Simulation summary

formula & space group & system & method & result & measured \\
\hline
cubic Pd$_2$ZrGa & #225 & - & OFR2 & formation enthalpy -0.73 eV/atom & - \\
SrMn2As2 & P-3m1 & - & vdW-DF2 & length of lattice vector a 4.359 Å; lattice parameter c 7.409 Å & a = 4.296, c = 7.3 Å (trigonal CaAl2Si2-type, 300 K, hexagonal setting, powder XRD Rietveld) \\
orthorhombic Na$_3$VB$_6$O$_{13}$ & #19 & - & r2SCANh & calculated band-gap energy 4.87 eV & - \\
layered LCO & R$\bar{3}$m & lattice parameters and atomic positions from r2SCAN+U & LC-ωPBE & calculated minimum vertical gap between the valence and conduction bands 9.70 eV & - \\
demicheleite-(Br) (BiSBr) & - & - & rVV10 & length of lattice vector a 8.297 Å; b lattice parameter 4.128 Å; lattice parameter c 9.893 Å & a = 8.155, b = 4.064, c = 9.86 Å (powder X-ray diffraction, on the paper's own axes) \\
GdFeO3 & Pnma & - & r2SCAN+D3 & C33 299 GPa; C44 91.9 GPa; C66 116 GPa & - \\
rock-salt CsH & - & - & BEEF-vdW & mean atomic volume 34.7 Å3/atom & volume 32.40 Å³/atom (diffraction) \\
β-Na$_2$S$_2$ & #194 & - & revPBE+D3 & formation enthalpy -0.96 eV/atom & formation enthalpy -398 kJ/mol (powder, 298.15 K, experimental value quoted from the National Bureau of Standards tables) \\